At the PBEsol level, tetragonal AlCr2Nb (P4_2/mmc) shows a volume of 13.6 Å³ per atom.

At the HSE06+D3 level, orthorhombic CdBaS2 (Pnma) shows a volume of 25.4 Å³ per atom. In experiments on it, the volume is 26.38 Å³/atom (diffraction).

According to r2SCAN+rVV10, trigonal Al4Na2O7 (P-31m) has a volume of 10.2 Å³ per atom.

At the r²SCAN level, LuAlCO (P3m1) shows a volume of 12.7 Å³ per atom.

At the r2SCAN+rVV10 level, NbOBr2 (C2) shows a volume of 22.8 Å³ per atom.

According to PBE, trigonal Al2CoLi3 (P-3m1) has a volume of 13.8 Å³ per atom.

According to r2SCAN+rVV10, cubic AlKCs2Cl6 (Fm-3m) has a volume of 29.2 Å³ per atom.

At the r²SCAN level, Hf2BTe MAX phase shows a volume of 18.7 Å³ per atom.